Calculated properties

Crystal  Symmetry  Case  measured  Theory  Remark  Result
ordered NiSe0.5Te0.5  #115  -  -  r²SCAN  -  calculated VBM–CBM gap 0.00 eV
Ni2AsI  #160  -  -  GGA-PBEsol  -  calculated VBM–CBM gap 0.00 eV
YSc2In3N6  Cm  -  -  GGA-PBEsol  -  electron effective mass 0.15 m_e
Sn3S2Se4  #156  uniaxial [1-100] strain of -0.75%  -  r2SCAN+D3(BJ)  -  average volume per atom 25.1 Å^3/atom
BCT-ZnO  -  -  ZnO (wurtzite, P63mc): band gap = 3.37 eV (bulk)  GGA-PBE  -  calculated minimum vertical band gap 0.857 eV
W2NbTaS8  #65  -  -  GGA-PBE  -  DOS within ~0.4 eV of E_F 0.429 states/eV per atom
YLaLi6P4  #10  -  -  AM05  doubtful: it includes the strain energy of another functional's geometry  heat of formation -1.00 eV per atom
wurtzite InSb  -  -  InSb (F-43m): volume = 34.12 Å³/atom (diffraction)  PET-MAD-S 1.6+D3(BJ) (machine-learned potential)  -  average volume per atom 34.4 Å^3/atom
CSi2O6  #21  -  -  r2SCAN+D3(BJ)  doubtful  hole effective mass (harmonic mean over directions) 2.486 m_e
Hf8O13  #148  ε_biax = +1.6% in the (10-10) plane  -  PET-MAD-S 1.6+D3(BJ) (machine-learned potential)  -  average volume per atom 14.2 Å^3/atom
zinc-blende CdTe  #216  -  density = 5.86 g/cm³ (cubic), a = 6.477 Å (sphalerite, 298 K)  GGA-PBE  -  ρ_calc 5.497 g cm⁻³; nearest-neighbor distance averaged over all atoms 2.866 Å; unit-cell parameter a 6.619 Å; shortest interatomic distance involving Cd 2.866 Å
Ga4FeZnO8  #216  pressurized to 9 GPa  -  GGA-PBEsol  -  largest single-site spin moment (m_max) 3.134 Bohr magnetons